First-principles data

HSE06 run on AgBiS2 (silver bismuth sulfide) (Pnma, orthorhombic) finished: lattice thermal conductivity κa at 300 K (Boltzmann transport, HSE06 hybrid functional) = 1.07 W/m-K, lattice thermal conductivity along the b axis at 300 K from the Boltzmann transport equation with HSE06 = 1.72 W/m-K, κL along c at 300 K (HSE06, phonon BTE) = 0.73 W/m-K, MFP below which phonons contribute 50% of κ_lat at 300 K (HSE06, BTE) = 40.4 nm, mean lattice contribution to the thermal conductivity at 300 K with all elements monoisotopic (Boltzmann equation, HSE06) = 1.18 W/m-K, relative contribution of four-phonon processes to the scattering of heat-carrying modes at 300 K, from the Boltzmann transport equation with HSE06 = 19.6 % [experiment: AgBiS2 (alloy, Fm-3m): thermal conductivity = 0.68 W/(m K) (298 K, less the electrons' part)]
r²SCAN+rVV10 with independent particles and HSE06's gap, at long wavelengths run on MgP4Te (Pc, monoclinic), gap: HSE06, wavelength: 589, thickness: 500 finished: zero-frequency IPA refractive index n(0) = 2.91, zero-frequency birefringence at the independent-particle level = 0.510